Calculated properties

Formula  Symmetry  System  Functional  Remark  Result  measured
Co3NiAg2Al15  Cm  -  GGA-PBEsol  -  volume 14.6 Å^3/atom  -
hexagonal BaSb  P6̄2m, no. 189  Vac_Ba[0] (site 2 of 2), simulation box of 36 atoms  HISS  -  highest spin moment of any atom 0.198 μB  -
(100) orthorhombic TiCoGeSi surface  Pmn2₁, no. 31  7.6 Å thick film  v2-sregTM  -  average DOS within approximately ±0.2 eV of the Fermi level 0.723 states/eV per atom  -
monoclinic Sn₃S₃Se₂Te  Cm, no. 8  -  HSE06+D3  -  theoretical minimum vertical band gap 0.809 eV  -
orthorhombic HfPtSi₂  Pmn2₁, no. 31  Hf_Pt[0], simulation box of 32 atoms  r2SCAN meta-GGA  doubtful: a reported test of magnetic order or of stability may not show what is said of it  maximum host-atom displacement Δr_max 1.129 angstrom  -
NaTl2CrCl6  P-3m1  (10-10) surface, 6.0 Å film  HSE06 hybrid DFT  -  electron affinity (EA) 3.52 eV  -
Mn4GaAl5  C2/m  (100) surface, 5.9 Å film  r2SCAN+rVV10  -  average DOS within approximately ±0.2 eV of the Fermi level 0.455 states/eV per atom; spin polarization near the Fermi level -8.92 %; highest spin moment of any atom 4.073 μB  -
Ag6Al  C2/m  Au substituting for Ag (next to 11 Ag and 1 Al), 1 in 24  r2SCAN+SOC  -  average DOS within approximately ±0.4 eV of the Fermi level 0.261 states/eV per atom  -
tetragonal CsKS  P4/nmm, no. 129  -  MVS  -  effective mass of electrons 0.34 m_0  -
Rb3CrH6  Fm-3m  Cs substituting for Rb (12-fold site), 1 in 12  PBEsol+DMFT  -  max. long-lived d moment (PM state) 3.307 μB; maximum equal-time d-shell moment 3.483 μB  -
orthorhombic CaPdNiAl₅  Imm2, no. 44  -  GGA-PBEsol  -  frequency of the lowest Γ-point optical mode (negative values denote imaginary frequencies) 108.2 1/cm  -
(100) monoclinic HfSnSe₂Te₂ surface  C2/m, no. 12  18.6 Å thick film  WC  -  average DOS within approximately ±0.2 eV of the Fermi level 0.408 states/eV per atom  -
hexagonal Ca₂La₃Sn₃  P6₃/mcm, no. 193  Vac_Sn[0], simulation box of 32 atoms  SCAN+rVV10  doubtful: the average over energy may be far from the value at the Fermi level itself, and can even change the other way  average DOS within approximately ±0.4 eV of the Fermi level 0.585 states/eV per atom  -
Ca3RhCu  Pmmn  (100) surface, 12.6 Å film  r2SCAN+SOC  -  WF 2.98 eV  -
orthorhombic Pb₃Ti₂SnO₉  Pmm2, no. 25  -  HSE06 hybrid DFT  -  theoretical maximum gap around the Fermi energy 3.248 eV; theoretical energy separation between the highest filled and lowest empty states 3.248 eV  -
orthorhombic Mo₃Ga₄  Immm, no. 71  -  SevenNet-0 (machine-learned potential)  -  highest phonon frequency at q = 0 for the cell used in the calculation 200.7 1/cm  -
NiAs-type palladium monotelluride  -  -  PET-OMAD-S (machine-learned potential)  -  volume 21.1 Å^3/atom  volume 21.17 Å³/atom (diffraction)
rhombohedral SrTiSb₂  R3̄m, no. 166  -  GGA-PBEsol  -  average DOS within approximately ±0.2 eV of the Fermi level 0.392 states/eV per atom; mean Fermi velocity ⟨vF⟩ 4.243 10⁵ m/s; shear modulus (VRH average) 27.10 GPa; E_Hill 70.13 GPa; elastic stiffness coefficient c11 89.02 GPa; elastic stiffness coefficient c12 29.83 GPa  -
tetragonal Zr₂RuGa₈  P4/mmm, no. 123  Vac_Ru[0], simulation box of 44 atoms  HSE06 hybrid DFT  -  average DOS within approximately ±0.4 eV of the Fermi level 0.329 states/eV per atom  -
Ba2RhNi  R3m  (11-20) surface, 4.2 Å film  r2SCAN meta-GGA  -  WF 2.30 eV  -
(110) cubic TiMo₂Al surface  F4̄3m, no. 216  8.8 Å thick film  r2SCAN+rVV10  -  average DOS within approximately ±0.2 eV of the Fermi level 0.673 states/eV per atom  -
Ti2Ru4PtAl3  Cm  Zn substituting for Al (next to 3 Al, 8 Ru and 3 Ti), 1 in 9  r2SCAN meta-GGA  -  lattice constant a 7.425 angstrom; b-axis length 4.287 angstrom; c-axis length 9.050 angstrom; ⟨d⟩ from the doped site to its 14 NNs 2.788 angstrom; relative change in volume per atom 0.021 %  -
Mg2Sc2Cu  I4/mmm  -  GGA-PBEsol  -  compression modulus 57 GPa  -
Ga2Se2Te  I41md  Hf substituting for Ga, 1 in 12  HSE06 hybrid DFT  -  theoretical maximum gap around the Fermi energy 1.847 eV; theoretical energy separation between the highest filled and lowest empty states 0.000 eV  -